Calculated properties

With HSE, we obtain for Ba2CaPbF8 [P4/mmm] a computed least direct gap of 6.54 eV and a computed band gap with spin-orbit coupling of 5.63 eV.
With r²SCAN, we obtain for niobium diboride [No. 166] a volume of 9.7 Å³/atom.
With r²SCAN, we obtain for LiPtGaAl [No. 216] a phonon-limited resistivity at 300 K of 8.2 μΩ cm.
With HSE, we obtain for Au2HgAs2 [No. 63] a computed band gap of 0.60 eV.
With r2SCAN+rVV10, we obtain for Tl2I3O3 [No. 8] a formation energy of -0.54 eV/atom.
With r2SCAN+rVV10, from the optical spectrum, we obtain for Na3Bi4Sb [No. 123] a plasma energy of the free electrons of 7.71 eV.
With r²SCAN, we obtain for LiMg2Ga3 [No. 164] a volume of 18.3 Å³/atom.
Calculations on Tl3NbTe4 [I-43m] with r2SCAN+rVV10 yield a net magnetic moment of 0.00 μB/atom.
Calculations on Nb3S4 [No. 176] with r2SCAN+rVV10 yield a net magnetic moment of 0.00 μB/atom.
Calculations on CaSi2H4I2 [No. 42] with rev-vdW-DF2 yield a formation energy of -0.48 eV/atom.
With HSE, we obtain for K2Mg3SiAs4 [No. 21] a computed least direct gap of 2.02 eV.
Calculations on Rb2MgBiBr [P4/nmm] with rev-vdW-DF2 yield a volume of 38.4 Å³/atom.
Calculations on tellurium disulfide [No. 5] with r²SCAN yield a hole mass in the heaviest direction of 1.19 mₑ, a least vertical distance from the holes' band to the next, near its edge of 0.89 eV and an electrons' least distance to the next band, among the states near their edge of 0.23 eV.
Measurements on BaTeO3 (P21/m) find an optical gap of 3.8 eV (from a Tauc plot for direct transitions, at an unstated temperature, by diffuse reflectance, on a powder). With HSE, we obtain for barium tellurite [No. 161] a computed band gap of 4.58 eV.
Calculations on CsCl-type tin antimonide with r²SCAN yield a formation energy of 0.27 eV/atom.
Calculations on lutetium oxide iodide [No. 129] with rev-vdW-DF2 yield a net magnetic moment of 0.00 μB/atom.
With HSE, we obtain for HoBiHg2O6 [No. 148] (remark: 4f levels left out) a computed band gap of 1.88 eV.
Calculations on Sr2Ag [I4/mmm] with r2SCAN+rVV10 yield a formation energy of -0.14 eV/atom.
With HSE, we obtain for Zn2GeSe4 [No. 82] a computed least direct gap of 2.02 eV.
With r²SCAN, we obtain for PbHgP2Se6 [P-1] a net magnetic moment of 0.00 μB/atom.
Calculations on Li4H [No. 164] with r2SCAN+rVV10 yield a formation energy of -0.15 eV/atom.
With r2SCAN+rVV10, we obtain for Li2MgTeBr2 [No. 36] a formation energy of -1.45 eV/atom.
Calculations on K3Au3Sb2 [No. 166] with r2SCAN+rVV10 yield a density of 6.71 g/cm³, an energy above competing phases of -31 meV/atom and a cohesive energy of 2.98 eV/atom.
With r²SCAN, we obtain for SrLaON [No. 123] a mean electron effective mass of 0.40 m_e.
Calculations on CaLaAlO4 [No. 107] with HSE yield a computed band gap of 4.48 eV.
With r2SCAN, of the electrons alone, at long wavelengths, we obtain for V4MoO13 [No. 25] a refractive index of 2.301 and a birefringence of 0.581.
With r²SCAN, we obtain for Pd4Cu3In [No. 129] a formation energy of -0.28 eV/atom.
Experimentally, CuRhO2 (R-3m) has a band gap of 1.9 eV (3-layer polytype, powder, absorption edge in diffuse reflectance). Calculations on 3R-CuRhO2 with r²SCAN yield a computed band gap of 0.99 eV.
With r2SCAN+rVV10 with independent particles and r2SCAN+rVV10's gap, we obtain for LiIn2PS2 [No. 119] an electronic permittivity by independent particles of 6.55 and a spread of the onset of absorption between polarisations of 0.20 eV.
Calculations on Al5AsO9 [No. 36] with an optimally tuned hybrid (PBE-based, with a spin-orbit correction) yield a computed excess of the least direct gap over the band gap, by the optimally tuned hybrid of 0.11 eV.
With HSE, we obtain for InGa3AsP3 [Pmm2] a net magnetic moment of 0.00 μB/atom.
Calculations on Sc3B4 [No. 166] with DFT-LDA yield a net magnetic moment of 0.00 μB/atom.